EAM (force field) run on alpha-Ti, +2.4% biaxial strain in the (10-10) plane, other dimensions held finished: lowest optical phonon frequency at Γ (imaginary shown as negative) = 141.2 cm⁻¹
PET-MAD-S 1.6+D3(BJ) (machine-learned potential) run on Ca4HIN2 (space group R-3m, rhombohedral) finished: lowest optical phonon frequency at Γ (imaginary shown as negative) = 71.10 cm⁻¹
PET-OMAD-S (machine-learned potential) run on GaLaPd2 (space group R-3m, rhombohedral) finished: lowest optical phonon frequency at Γ (imaginary shown as negative) = 57.45 cm⁻¹
r²SCAN run on Sc6Bi2SbS3 (space group C2/m), -0.8% uniaxial strain along [010] finished: lowest optical phonon frequency at Γ (imaginary shown as negative) = 75.28 cm⁻¹
r²SCAN run on AlO5SSbZn2 (space group P1, triclinic) finished: lowest optical phonon frequency at Γ (imaginary shown as negative) = 74.90 cm⁻¹, one-third of the trace of the high-frequency dielectric tensor = 4.709, static refractive index n(0) averaged over directions = 2.170
EAM (force field) run on Ni4Ti (space group I4/m, tetragonal) finished: lowest optical phonon frequency at Γ (imaginary shown as negative) = 176.8 cm⁻¹
PET-OMAD-S (machine-learned potential) run on Al2PdRu (space group Fm-3m, cubic) finished: lowest optical phonon frequency at Γ (imaginary shown as negative) = 190.9 cm⁻¹
GGA-PBEsol run on AlGa2P2Sb (space group I-4m2, tetragonal), at 3 GPa finished: lowest optical phonon frequency at Γ (imaginary shown as negative) = 61.53 cm⁻¹, Tr(κ_L)/3 at 300 K = 18.54 W/(m K), κ_L perpendicular to c at 300 K = 21.59 W/(m K), directionally averaged lattice thermal conductivity at 300 K without isotope scattering = 18.84 W/(m K)
SevenNet-0 (machine-learned potential) run on GaLiSSe (space group I212121, orthorhombic), -1% biaxial strain in the (010) plane finished: lowest optical phonon frequency at Γ (imaginary shown as negative) = 81.66 cm⁻¹
GGA-PBEsol run on ordered Sn0.5Ge0.5 (space group P63mc, hexagonal) (remark: metallic, and in good metals electrons carry most of the heat; the lattice part leaves out scattering by electrons, so may be too high) finished: lowest optical phonon frequency at Γ (imaginary shown as negative) = 34.34 cm⁻¹, Tr(κ_L)/3 at 300 K = 24.77 W/(m K), κ_L perpendicular to c at 300 K = 24.97 W/(m K), κ_ph ∥ c at 300 K = 24.39 W/(m K), directionally averaged lattice thermal conductivity at 300 K without isotope scattering = 26.64 W/(m K)
HISS run on Y2In2BN5 (space group R-3m) finished: lowest optical phonon frequency at Γ (imaginary shown as negative) = -581.6 cm⁻¹
HSE run on Cl6GeRbSc (space group P312, trigonal) finished: lowest optical phonon frequency at Γ (imaginary shown as negative) = 17.99 cm⁻¹
MACE-MPA-0 (machine-learned potential) run on AgBr3ClRb2 (space group Amm2, orthorhombic) finished: lowest optical phonon frequency at Γ (imaginary shown as negative) = 44.19 cm⁻¹
r²SCAN run on Co2In2Sr (space group I4/mmm, tetragonal) finished: lowest optical phonon frequency at Γ (imaginary shown as negative) = 46.82 cm⁻¹
r²SCAN run on chalcopyrite As2SnZn finished: lowest optical phonon frequency at Γ (imaginary shown as negative) = 65.92 cm⁻¹, Tr(κ_L)/3 at 300 K = 17.17 W/(m K), κ_L perpendicular to c at 300 K = 16.73 W/(m K), κ_ph ∥ c at 300 K = 18.05 W/(m K), directionally averaged lattice thermal conductivity at 300 K without isotope scattering = 17.64 W/(m K); vs observed: thermal conductivity 7.4 W/(m K) (298 K), thermal conductivity 15 W/(m K) (chalcopyrite, 300 K), thermal conductivity 5.6 W/(m K) (polycrystal, 300 K, flash thermal diffusivity)
PBEsol+D3 run on Cl3F (space group Cmc21, orthorhombic), at 2 GPa finished: lowest optical phonon frequency at Γ (imaginary shown as negative) = -39.78 cm⁻¹